Computed values

Within BLYP, ZnPdLa2Sb2O2 (space group P-4m2, no. 115) (remark: doubtful: it includes the strain energy of another functional's geometry) is found to have a ΔH_f of -1.9 eV atom⁻¹.
Within GGA-PBEsol, Al2V3 (space group P4/mbm, no. 127) (P = 10 GPa) is found to have a mean atomic volume of 13 Å^3/atom.
In the lab, ZnSnO3 (R-3) shows an optical gap of 3.7 eV (at an unstated temperature, by optical absorption). ilmenite-type zinc metastannate was studied in r2SCAN0, where its computed direct gap E_g,dir equals 4.610 eV.
CdK2Ge (space group Cmcm, no. 63) (P = 3 GPa) was studied in SCAN+rVV10, where its mean atomic volume equals 29 Å^3/atom.
Within vdW-DF-cx, ordered Sn0.0625Ge0.75Si0.1875 (space group Pm, no. 6) (remark: doubtful: it includes the strain energy of another functional's geometry) is found to have a ΔH_f of 0.0 eV atom⁻¹.
MgRbCsI4 (space group Cmmm, no. 65) was studied in HSE06, where its energy difference ΔE with respect to the I4mm ordered configuration equals 0.099 meV atom⁻¹.
Within r²SCAN, Al7Co2Mn2 (space group C2/m, no. 12) is found to have a near-Fermi-level density of states (DOS, window half-width ≈ 0.4 eV) of 0.378 states/eV per atom, a spin polarization near the Fermi level of -21.77 % and a highest spin magnetic moment among all atomic sites of 2.640 μ_B.
Ba2KO6Br (space group R-3, no. 148) was studied in HSE06, where its computed direct gap E_g,dir equals 3.775 eV and its median ħω of optical transitions equals 11.38 eV.
Within HSE06, ordered Rb0.5Li0.5HBrCl (space group C2, no. 5) (uniaxial strain ε = +2.4% along [010]) is found to have a computed direct gap E_g,dir of 5.654 eV and a harmonic mean of the directional hole effective masses of 1.774 mₑ.
Within GGA-PBEsol, BiIrZr6Sb (space group P-6, no. 174) is found to have a near-Fermi-level density of states (DOS, window half-width ≈ 0.4 eV) of 0.818 states/eV per atom.
Within HSE06, PtNi3Rh4Ge4 (space group P-43m, no. 215) (P = 9 GPa) is found to have a near-Fermi-level density of states (DOS, window half-width ≈ 0.4 eV) of 0.331 states/eV per atom.
GaCr2N (space group R3m, no. 160) (spins antiparallel between neighbouring (11-20) planes) was studied in HSE06, where its net magnetic moment μ equals 0.0 Bohr magnetons per atom.
Pt2MnHf (space group P4/mmm, no. 123) was studied in PBEsol+DMFT, where its maximum long-time d-shell magnetic moment in the paramagnetic phase equals 2.978 μ_B and its largest equal-time local magnetic moment of any d shell equals 3.267 μ_B.
Ru2VTi3Si4 (space group Amm2, no. 38) (uniaxial strain ε = +3% along [010]) was studied in r²SCAN, where its near-Fermi-level density of states (DOS, window half-width ≈ 0.2 eV) equals 0.601 states/eV per atom, its spin polarization near the Fermi level equals -8.80 %, its highest spin magnetic moment among all atomic sites equals 1.347 μ_B, its strain energy per atom equals 12.06 meV atom⁻¹ and its uniaxial stress (tension positive) equals 8.742 GPa.
Pt3Se2 (space group R32, no. 155) was studied in HSEsol, where its mean atomic volume equals 18 Å^3/atom.
Within GGA-PBEsol, Pd9HfSi2 (space group P4/mmm, no. 123) is found to have a bulk modulus B of 206 GPa.
Ge5SiC4 (space group R3m) was studied in rev-vdW-DF2, where its mean atomic volume equals 14 Å^3/atom.
Within r²SCAN, Ga3Ba7O2 (space group Cmmm, no. 65) (remark: without LO-TO splitting) is found to have a highest Γ-point phonon frequency of 265 cm⁻¹.
Within GGA-PBEsol, SnIn4Au2 (space group I4mm, no. 107) (uniaxial strain ε = -3.6% along [001]) is found to have a mean atomic volume of 23 Å^3/atom.
Se (selenium) (space group C2221, no. 20) was studied in rev-vdW-DF2, where its CBM effective mass equals 0.91 mₑ.
CaSc2In4 (space group I4/mmm) was studied in PET-OMat-S (machine-learned potential), where its mean atomic volume equals 25 Å^3/atom.
Within HSE06, Cu5Ni (space group R32, no. 155) is found to have a mean atomic volume of 12 Å^3/atom.
Nb5O2 (space group I4/mmm, no. 139) was studied in HSE06+D3(BJ), where its computed bandgap energy equals 0.0 eV.
Within r²SCAN, AlKSe2 (space group I-42d, no. 122) is found to have a computed bandgap energy of 3.4 eV.
TaLiSe3 (space group R3c, no. 161) was studied in GGA-PBEsol, where its bulk modulus B equals 52 GPa.
Y3AlO6 (space group R-3) (at 9 GPa) was studied in r²SCAN, where its mean atomic volume equals 12 Å^3/atom.
Within DSH, InAg3P2O8 (space group C2/m, no. 12) (under biaxial strain of +3% in the (001) plane, other dimensions fixed) is found to have a computed direct gap E_g,dir of 4.579 eV.
In experiments on unstrained CuGaSe2 (chalcopyrite, I-42d), a = 5.618, c = 11.01 Å (298 K) and the density is 5.56 g/cm³. chalcopyrite CuGaSe2 (space group I-42d) (-1.6% biaxial strain in the (110) plane) was studied in HSE06, where its unit-cell parameter a equals 5.639 Å, its c equals 10.93 Å, its ρ equals 5.566 g/cm³, its average nearest-neighbor distance ⟨d_NN⟩ equals 2.409 Å, its distance from gallium to the closest atom in its first coordination shell equals 2.408 Å and its maximum first-shell Ga–neighbour separation r_max equals 2.420 Å.
Cs3Ag2I (space group P4/mmm) (-3% uniaxial strain along [100]) was studied in TASK, where its computed bandgap energy equals 1.7 eV.
ordered Ge0.25Si0.75 (space group P-4m2, no. 115) was studied in r²SCAN, where its mean atomic volume equals 21 Å^3/atom.
Within GGA-PBEsol, LaCoNb2O7Br (space group P4/mmm) (+1.5% biaxial strain in the (001) plane) is found to have a near-Fermi-level density of states (DOS, window half-width ≈ 0.4 eV) of 0.361 states/eV per atom, a spin polarization near the Fermi level of -68.52 %, a highest spin magnetic moment among all atomic sites of 2.422 μ_B, a strain energy per atom of 4.038 meV atom⁻¹ and a mean in-plane stress σ_∥ (positive = tensile) of 3.109 GPa.
Zn3Co2Ti (space group Cmmm, no. 65) (in the MnCo2Zn3 lattice) was studied in GGA-PBEsol, where its average nearest-neighbor distance ⟨d_NN⟩ equals 2.485 Å and its Ti-site bond length averaged over the 12 nearest neighbours equals 2.573 Å.